Calculated properties

- HfPtS4 (P2/m): DFT (LDA) (remark: doubtful: it includes the strain energy of another functional's geometry) ΔHf -1.03 eV atom⁻¹
- L12 Pd3Pt: DFT (PBE) elastic constant C44 71.66 GPa, Poisson's ratio (Hill) 0.375, polycrystalline P-wave velocity 4.306 km/s, isotropic aggregate VS 1.926 km/s, Debye temperature (elastic) 260.4 K
- Mn2P2S3Se3 (Cm), under biaxial strain of -1.5% in the (001) plane, other dimensions fixed: rev-vdW-DF2 maximum site-projected spin moment 4.114 μB, E(ε) − E(0) 4.022 meV/atom, direction-averaged in-plane stress σip (positive for tension) -1.939 GPa [experimental value: unstrained MnPS1.5Se1.5 (alloy, layered rhombohedral, MnPSe3 type, R-3): ordered moment = 4.37 μB (for Mn, 15 K, neutron magnetic PDF)]
- ferrous bromide (FeBr2), ultrathin sheet, +3% equibiaxial in-plane strain: DFT (PBEsol) work function Φ 5.23 eV
- BiTlTe2 (I4/mcm): DFT (PBEsol) V/N 33.2 A^3/atom
- RbCs3BrICl2 (P4/mmm): HSE06@PBE calculated electronic band gap 5.17 eV
- GeSi2 (P-3m1), -2% biaxial strain in the (0001) plane: GFN1-xTB (tight binding) (remark: without LO-TO splitting) highest optical phonon frequency at Γ 465 cm-1
- zinc-blende InAs (F-43m), +3% biaxial strain in the (110) plane: SevenNet-l3i5 (machine-learned potential) V/N 30.8 A^3/atom [experimental value: unstrained InAs (F-43m): volume = 27.79 Å³/atom (diffraction)]
- Mn3SnO (R-3m): DFT (LDA) mean density of states in a window of roughly ±0.4 eV centred on EF 0.911 states/eV per atom, maximum site-projected spin moment 2.780 μB
- ZrSi4C5 (R3m): DFT (PBE) (remark: doubtful) εs 16.1
- Pb2CdSe3 (Immm): PET-OMat-S (machine-learned potential) ΔHf -0.53 eV atom⁻¹
- TiIrO4 (Cmmm), +5.4% shear, axes [010] and [100]: LAK mean density of states in a window of roughly ±0.2 eV centred on EF 0.389 states/eV per atom
- lithium gallium oxide (LiGaO2) (P4/mmm): PBEsol+D3(BJ) V/N 8.3 A^3/atom [experimental value: LiGaO2 (Pna21): volume = 10.75 Å³/atom (diffraction)]
- Sn2SSe (P4/mmm): DFT (LDA) incompressibility 62 GPa
- Ga4TeSeS2 (Ama2): DFT (r2SCAN) theoretical density 4.750 g/cc, average nearest-neighbor distance 2.561 Å, length of lattice vector a 6.244 Å, lattice parameter b 11.20 Å, cell parameter along the c axis 10.99 Å
- Sr3MgPtO6 (R-3c): HSE06@PBE calculated direct gap Eg,dir 4.297 eV
- In2GaPSb2 (I-4m2): optB86b-vdW (remark: without LO-TO splitting) highest optical phonon frequency at Γ 278 cm-1
- Ga4AlAs5 (I-4m2): DFT (PBE) (remark: without LO-TO splitting) highest optical phonon frequency at Γ 367 cm-1
- MgPdF4 (Cmmm), lattice parameters set to MgNiF4 values: DFT (PBE) mean density of states in a window of roughly ±0.2 eV centred on EF 1.263 states/eV per atom
- In5GaTe2Se4, ultrathin sheet, +3% equibiaxial in-plane strain: revPBE effective mass of electrons 0.18 m_0
- chalcopyrite cadmium germanium arsenide: WC calculated electronic band gap 0.00 eV [experimental value: band gap = 0.53 eV (0 K)]
- Ag10Cu2Sn3Sb (Pm), ε = +1.6% along [010], all other strain components zero: DFT (PBE) mean density of states in a window of roughly ±0.4 eV centred on EF 0.270 states/eV per atom
- MoGeSi (Cmmm), +2.4% uniaxial strain along [001], other dimensions held: revPBE mean density of states in a window of roughly ±0.2 eV centred on EF 0.140 states/eV per atom
- InZn3 (Pmm2): MACE-MPA-0 (machine-learned potential) V/N 18.8 A^3/atom
- Nb5V2C3N4 (Imm2), (001) biaxial strain, ε = -2.4%: DFT (PBEsol) length of lattice vector a 2.996 Å, lattice parameter b 4.224 Å, cell parameter along the c axis 21.95 Å, theoretical density 7.871 g/cc, average nearest-neighbor distance 2.100 Å, shortest bond length from C to its first coordination sphere 2.094 Å
- rutile niobium dioxide, at 6 GPa: WC mean density of states in a window of roughly ±0.2 eV centred on EF 0.476 states/eV per atom
- InGaAlN3 (Cmc21), at 2.5 GPa: MACE-MPA-0 (machine-learned potential) V/N 12.4 A^3/atom
- Ba2CaWO6 (I4/m), +1.2% biaxial strain in the (110) plane: DFT (PBEsol) V/N 14.8 A^3/atom [experimental value: unstrained Ba2CaWO6 (I4/m): volume = 14.76 Å³/atom (diffraction)]
- GaAsP2S6 (P2_1): DFT (LDA) directionally averaged hole effective mass (harmonic mean) 0.654 m_0
- lautite (CuAsS) (Pnma): DFT (r2SCAN) length of lattice vector a 11.34 Å, lattice parameter b 3.770 Å, cell parameter along the c axis 5.410 Å, theoretical density 4.899 g/cc, average nearest-neighbor distance 2.270 Å, shortest bond length from S to its first coordination sphere 2.267 Å [experimental value: a = 11.356, b = 3.754, c = 5.453 Å (diffraction, on the paper's own axes); CuAsS (lautite, Pna21): density = 4.9 g/cm³]
- lanthanum scandate (LaScO3) (P3m1), lattice parameters set to LaYO3 values: GW (G0W0@PBE) calculated direct gap Eg,dir 5.247 eV [experimental value: unstrained LaScO3 (Pnma): band gap = 6.0 eV (onset of optical conductivity)]
- Sc2GaAlN4 (R3m): DFT (PBE) effective mass of electrons 0.39 m_0